Task: estimate the PBE+D3 result for S replacing P (S_{P}) in BP (I-4m2) (1-in-16 doping, with +1.6% equibiaxial strain parallel to (001)).
Answer: substitution energy E_sub 1.59 eV

Task: estimate the PBE result for Br replacing S (Br_{S}) (next to 3 Ga and 1 Li) in LiGaS2 (R3m) (with 12.5% bromine).
Answer: a-axis lattice constant 3.995 Å, unit cell dimension c 19.25 Å, mean distance between the dopant and its 4 nearest neighbours 2.751 Å and volume change per atom 7.972 %

Task: estimate the PW91 result for In6AlAs7 (P1).
Answer: calculated highest occupied to lowest unoccupied eigenvalue gap 0.038 eV

Q: What does LDA give for the (110) surface of HfSiO4 (I41/amd) (slab thickness = 4.7 Å)?
A: The calculated minimum vertical band gap is 3.715 eV.

Task: estimate the r2SCAN result for the (111) surface of CaCd3 (Pm-3m) (slab thickness = 13.2 Å).
Answer: work function φ 3.39 eV

Task: estimate the PET-MAD-S 1.6+D3(BJ) (machine-learned potential) result for Cs2FI (P4/mbm).
Answer: volume per atom 39.8 Å^3/atom

Q: What does LDA give for a nanosheet of GeSb2Te4 (R3m) (2 layers thick)?
A: The energy of cleavage is 0.43 J/m².

Task: estimate the PBEsol result for the (110) surface of Tl2WCl6 (Fm-3m) (slab thickness = 14.2 Å).
Answer: work function φ 4.56 eV

Task: estimate the r2SCAN result for the (11-20) surface of In5N2P3 (R3m) (slab thickness = 3.9 Å).
Answer: conduction band minimum below the vacuum level 3.77 eV

Task: estimate the optB88-vdW result for B substituting for C in rhombohedral graphite (C) (R-3m) (6.25% B).
Answer: calculated highest occupied to lowest unoccupied eigenvalue gap 0.000 eV

Q: What does PET-MAD-S 1.6 (machine-learned potential) give for 3C-SiC?
A: The shear modulus (VRH average) is 172.2 GPa, the Young's modulus E in the Hill approximation is 403.1 GPa, the single-crystal elastic constant C11 is 355.7 GPa, the single-crystal elastic constant C12 is 128.0 GPa, the single-crystal elastic constant C44 is 227.3 GPa and the Voigt-Reuss-Hill Poisson ratio ν_VRH is 0.171.
In experiments on it, the shear modulus is 192 GPa (zinc blende (3C, beta), quoted earlier experiment), the Young's modulus is 480 GPa (β, single crystal, whisker), the C11 is 390 GPa (cubic), the C12 is 132 GPa (give or take 10), the C44 is 256 GPa (β, single crystal, 298 K) and the Poisson's ratio is 0.14 (3C (β)).

Q: What does PBE give for KCaCO3F (P-6m2)?
A: The volume per atom is 14.9 Å^3/atom.
When it is measured, the volume is 14.34 Å³/atom (295 K, diffraction).

Q: What does PBE give for Ge3Si13 (Cm)?
A: The calculated maximum gap around the Fermi energy is 0.569 eV and the calculated highest occupied to lowest unoccupied eigenvalue gap is 0.569 eV.

Task: estimate the HSE06@PBE result for the (010) surface of HfO2 (P21212) (slab thickness = 5.1 Å).
Answer: conduction band minimum below the vacuum level 1.60 eV
In experiments on HfO2 (phase not stated), the electron affinity is 2.5 eV.

Task: estimate the EAM (force field) result for the (111) surface of L12 FePd3 (Pm-3m) (9.0 Å film).
Answer: surface energy per unit area 1.57 J/m²

Q: What does PET-OMat-S (machine-learned potential) give for LiAg2Cd (Fm-3m)?
A: The volume per atom is 18.1 Å^3/atom.

Q: What does PBE give for the (110) surface of rock-salt PbSe (Fm-3m) (slab thickness = 17.6 Å)?
A: The VBM depth below vacuum is 4.66 eV.

Task: estimate the PBEsol result for the (11-20) surface of CoCuSi4 (R-3m) (slab thickness = 5.8 Å).
Answer: surface energy per unit area 1.47 J/m²

Q: What does LDA give for the (11-20) surface of Sn2GeSeTe2 (P3m1) (slab thickness = 8.5 Å) (remark: doubtful: it includes the strain energy of another functional's geometry)?
A: The surface energy per unit area is 0.37 J/m².

Task: estimate the PET-OMat-S (machine-learned potential) result for a neutral Hf-on-Ti antisite (Hf_{Ti}) in ordered Hf0.5Ti0.5O2 (C2/m) (vs. pure elements, 36 atoms/cell).
Answer: formation energy E_f -1.42 eV

Task: estimate the MACE-MPA-0 (machine-learned potential) result for Ti2RuCu (P4/mmm).
Answer: formation energy -0.39 eV/atom

Task: estimate the PBEsol result for the (010) surface of ordered CdS0.25Se0.25Te0.5 (Cm) (slab thickness = 11.0 Å).
Answer: conduction band minimum below the vacuum level 4.25 eV

Task: estimate the MACE-MPA-0 (machine-learned potential) result for O substituting for N (next to 3 In and 3 Ti) in Ti2InN3 (P-3m1) (1 in 12).
Answer: substitution energy E_sub -2.40 eV

Task: estimate the PBE result for the (11-20) surface of CoPt2NiSi2 (R3m) (5.8 Å film).
Answer: work function φ 4.98 eV

Q: What does r2SCAN+D3(BJ) give for a (110)-oriented slab of TlAs (~9 Å thick)?
A: The VBM depth below vacuum is 4.88 eV.

Q: What does PBEsol give for defect stannite ZnGa2S4?
A: The a-axis lattice constant is 5.158 Å, the unit cell dimension c is 10.66 Å, the crystallographic density Dx is 3.899 g/cm³, the average nearest-neighbor distance ⟨dNN⟩ is 2.296 Å and the shortest interatomic contact is 2.292 Å.
When it is measured, a = 5.297 Å (tetragonal, powder, XRD). When ZnGa2S4 (thiogallate, I-4) is measured, the density is 3.8 g/cm³.

Q: What does PBEsol give for the (110) surface of B2 CoFe (Pm-3m) (8.0 Å film)?
A: The magnetic moment is 2.24 μB/atom.

Q: What does rSCAN give for Hf5C2N3 (C2/m)?
A: The density of electronic states g(E) within roughly 0.4 eV on either side of the Fermi level is 0.228 states/eV per atom.

Task: estimate the PBE result for ordered Al0.4In0.2Ga0.4P (Imm2).
Answer: volume per atom 21.9 Å^3/atom

Q: What does PBE give for a neutral Si-on-Fe antisite (Si_{Fe}) in Heusler Co2FeSi (cell size N_atoms = 32)?
A: The total spin moment per cell is 39.65 μ_B and the largest local magnetic moment (spin contribution) is 2.807 μ_B.

Task: estimate the PBE result for GeSn3Si2N8 (Pm).
Answer: average electron effective mass 0.23 m_0

Q: What does PET-MAD-S 1.6+D3(BJ) (machine-learned potential) give for the (001) surface of rutile SnO2 (P42/mnm) (4.8 Å film)?
A: The surface energy per unit area is 2.46 J/m².